Within r2SCAN+SOC, tetragonal RuW2 (space group P4/mmm, tetragonal) is found to have a V/N of 15 Å³/atom.
Within HSE06+D3(BJ), triclinic Au2Ag2Br3Cl5 (space group P1, triclinic) is found to have a V/N of 25 Å³/atom.
Within PET-OMat-S (machine-learned potential), rhombohedral Y2TeSe (space group R3m, rhombohedral) (uniaxial [11-20] strain of -1.5%) is found to have a V/N of 27 Å³/atom.
Within vdW-DF2, tetragonal Y2Lu3Mg (space group P4/mmm, tetragonal) is found to have a V/N of 30 Å³/atom.
Within PET-OMat-S (machine-learned potential), cubic NbAg3Se4 (space group P-43m, cubic) is found to have a V/N of 30 Å³/atom.
triclinic GaAsSe3Te (space group P1, triclinic) was studied in PBEsol, where its V/N equals 31 Å³/atom.
tetragonal ZnSc2Mg (space group P4mm, tetragonal) was studied in WC, where its V/N equals 20 Å³/atom.
L12 Ni3Pt (space group Pm-3m, cubic) (+1% equibiaxial strain in (110)) was studied in LDA, where its V/N equals 11 Å³/atom.
Within PET-MAD-S 1.6 (machine-learned potential), monoclinic Pb2RbCsSTe2 (space group Cm, monoclinic) is found to have a V/N of 43 Å³/atom.
Experimentally, unstrained ZnO (P63mc) has a volume of 11.90 Å³/atom (293 K, diffraction). Within r2SCAN+D3(BJ), wurtzite zinc oxide (space group P63mc, hexagonal) (uniaxial [1-100] strain of +1%) is found to have a V/N of 12 Å³/atom.
monoclinic HfSnSi2O7 (space group C2, monoclinic) was studied in SevenNet-0 (machine-learned potential), where its V/N equals 13 Å³/atom.
Within optB88-vdW, orthorhombic Ba2Br5 (space group Ibam, orthorhombic) is found to have a V/N of 34 Å³/atom.
Within r2SCAN+SOC, rhombohedral GaIrMgSr (space group R3m, rhombohedral) is found to have a V/N of 24 Å³/atom.
Experimentally, Nb3Rh (Pm-3n) has a volume of 16.73 Å³/atom (diffraction). Within OFR2, Nb3Rh (space group Pm-3n) is found to have a V/N of 17 Å³/atom.
orthorhombic In7N3As3Sb (space group Imm2, orthorhombic) (uniaxial [001] strain of -2.4%) was studied in HSE06, where its V/N equals 23 Å³/atom.
In experiments on LaFeO3 (Pnma), the volume is 12.11 Å³/atom (diffraction). Within LDA, rhombohedral lanthanum ferrite (remark: doubtful) is found to have a V/N of 11 Å³/atom.
Within r2SCAN, tetragonal GaZnSrN (space group P4/nmm, tetragonal) is found to have a V/N of 18 Å³/atom.
Within LDA, trigonal GeSi10C (space group P3m1, trigonal) (-2% equibiaxial strain in (0001)) is found to have a V/N of 18 Å³/atom.
cubic RhTaGe (space group F-43m, cubic) was studied in r2SCAN, where its V/N equals 17 Å³/atom.
monoclinic HgSb2S2Cl2 (space group C2/m, monoclinic) was studied in PBEsol, where its V/N equals 26 Å³/atom.
monoclinic SbSeS (space group Cm, monoclinic) was studied in rev-vdW-DF2, where its V/N equals 27 Å³/atom.
Within SOGGA11, rhombohedral Be2Cd2S3Se (space group R3m, rhombohedral) is found to have a V/N of 21 Å³/atom.
Within PBEsol, tetragonal SiGeO4 (space group I-4, tetragonal) (periodic 1/1 multilayer) is found to have a V/N of 15 Å³/atom.
Within SevenNet-0 (machine-learned potential), triclinic K3CsH4O4 (space group P1, triclinic) is found to have a V/N of 16 Å³/atom.
Within PBEsol, cubic GaCuRh2 (space group Fm-3m, cubic) is found to have a V/N of 13 Å³/atom.
As measured, unstrained MgAgSb (I-4c2) has a volume of 22.27 Å³/atom (diffraction). Within SCAN, beta-magnesium silver antimonide (space group P4/nmm, tetragonal) (+0.75% equibiaxial strain in (100)) is found to have a V/N of 22 Å³/atom.
Cd4HgSeTe4 (space group I-4) was studied in HSE06, where its V/N equals 34 Å³/atom.
In the lab, SnSe2 (P-3m1) shows a volume of 25.73 Å³/atom (diffraction). Within WC, monoclinic tin diselenide (space group P21, monoclinic) is found to have a V/N of 31 Å³/atom.
Experimentally, LaCoO3 (Pm-3m) has a volume of 11.15 Å³/atom (diffraction). Within PBEsol, rhombohedral lanthanum cobaltite (space group R-3c, rhombohedral) is found to have a V/N of 11 Å³/atom.
orthorhombic AuRb2Cl (space group Cmcm, orthorhombic) (uniaxial [010] strain of -1.2%) was studied in r2SCAN, where its V/N equals 36 Å³/atom.
trigonal GeSi5 (space group P3m1, trigonal) was studied in GFN1-xTB (tight binding), where its V/N equals 22 Å³/atom.
Within AM05, tetragonal ZnAgZr2 (space group P4/mmm, tetragonal) is found to have a V/N of 18 Å³/atom.